We ran DFT (r2SCAN) on PbSnF4 (C2221) (-1% (010) biaxial strain) and found that its energy relative to the unstrained cell is 1.702 meV/atom and its mean in-plane stress, positive in tension is -1.000 GPa.

When TaNb3AsP3 (Pmm2) (+1.5% uniaxial deformation along [100], cell otherwise fixed) is calculated with RPBE, the computed band gap is 0.00 eV.

We ran DFT (PBEsol) on ScHf2TaO8 (I-4) (+2% (001) biaxial strain) (remark: without LO-TO splitting) and found that its top optical phonon is 776 cm-1.

We ran DFT (PBE) on cubic LaAlO3 (Pm-3m) (in the unit cell of YAlO3) and found that its computed smallest direct gap is 3.708 eV. Experiment gives unstrained LaAlO3 (R-3c) a band gap of 5.6 eV (single crystal, optical measurement).

When high quartz (SiO2) (+2% (11-20) biaxial strain) is calculated with DFT (r2SCAN), the strain normal to the (11-20) plane is -2.043 %.

We ran PET-OMat-S (machine-learned potential) on Ge5SnN8 (Pm) (biaxially strained by +1% in the (100) plane, cell otherwise fixed) and found that its energy relative to the unstrained cell is 3.046 meV/atom and its mean in-plane stress, positive in tension is 3.559 GPa.

We ran PBE+D4 on AlB3N4 (Imm2) (at 1.5 GPa) and found that its computed smallest direct gap is 2.982 eV.

We ran DFT (PBE) on Lu2ScAlO6 (P4/mmm) and found that its density is 7.478 g/cm³, its mean distance to the nearest neighbour is 2.039 Å, its lattice constant a is 3.882 Å, its lattice constant c is 7.632 Å and its mean distance from the Lu site to its 12 nearest neighbours is 2.730 Å.

We ran DFT (PBEsol) on Ba4PbZr5O15 (Cmmm) (remark: doubtful: it includes the strain energy of another functional's geometry) and found that its energy of formation is -3.34 eV/atom.

When CaWO3 (Pm-3m) (P = 4 GPa) is calculated with DFT (r2SCAN), the density of states within about 0.2 eV of the Fermi level is 0.313 states/eV per atom.

When K2TaNbO6 (Amm2) is calculated with LAK, the volume is 13.2 Å³/atom.

When VPt2Si3 (Pmc21) (-2.4% (001) biaxial strain) is calculated with DFT (r2SCAN), the lattice constant a is 3.391 Å, the lattice constant b is 8.875 Å, the lattice constant c is 5.514 Å, the density is 10.51 g/cm³, the mean distance to the nearest neighbour is 2.414 Å and the shortest distance from Si to its first shell of neighbours is 2.385 Å.